Computed values

tetragonal Tl4CdI6 (space group #128); HSE; theoretical band gap E_g 2.93 eV; vs observed: band gap = 2.8 eV (direct)
orthorhombic CsB3O5 (space group #19); rVV10; atomic volume 13.5 A^3/atom; vs observed: volume = 13.49 Å³/atom (diffraction)